r²SCAN run on InAl₃P₄ [I4/mmm] finished: volume = 17.3 A^3/atom
PET-OMat-S (machine-learned potential) run on MgO [Fm-3m], +1.5% uniaxial strain along [111] finished: energy relative to the unstrained structure = 2.194 meV atom⁻¹, applied uniaxial stress (σ > 0 for tension) = 4.840 GPa
r²SCAN run on CsCuC₂ [P4₂/mmc], ε_[110] = +1.5%, uniaxial (remark: without LO-TO splitting) finished: highest-frequency Γ mode without LO–TO splitting = 1983 cm⁻¹; vs experiment: unstrained CsCuC2 (P42/mmc): highest zone-centre phonon 1945 cm⁻¹ (powder, Raman)
r2SCAN+rVV10 run on WTaTe4 [R3m] finished: DOS within ~0.2 eV of EF = 0.475 states/eV per atom
PET-OMat-S+D3(BJ) (machine-learned potential) run on CsRbTe₂ [Pmc2₁], biaxial ε∥ = -2%, (001) plane finished: lowest ω_opt(Γ) (< 0 if imaginary) = 30.46 cm⁻¹
GGA-PBEsol run on Cu₂CdGeSe₃Te [Cm], ε_[010] = +0.5%, uniaxial (remark: without LO-TO splitting) finished: highest-frequency Γ mode without LO–TO splitting = 251 cm⁻¹
HISS run on TiTaGe₂ [Pmmm] finished: volume = 16.1 A^3/atom
r²SCAN run on SrBi₂ZrO₆ [R3̄], in the CaBi₂ZrO₆ lattice finished: lowest ω_opt(Γ) (< 0 if imaginary) = 85.56 cm⁻¹, mean clamped-ion dielectric constant = 4.959, long-wavelength index of refraction (isotropic average) = 2.227, birefringence Δn (ne − no) = -0.018
EAM (force field) run on TiNi2 [Fd-3m], +0.8% uniaxial strain along [001] (remark: without LO-TO splitting) finished: highest-frequency Γ mode without LO–TO splitting = 403 cm⁻¹
GGA-PBEsol run on KAgF₆ [R3̄m] (remark: without LO-TO splitting) finished: highest-frequency Γ mode without LO–TO splitting = 619 cm⁻¹
CAM-B3LYP run on AgBiF₄ [I4₁/amd], biaxial ε∥ = +1.6%, (001) plane finished: theoretical Eg = 8.12 eV
WC run on Ti₂Nb₃CN₄ [P6̄m2] finished: DOS within ~0.2 eV of EF = 0.526 states/eV per atom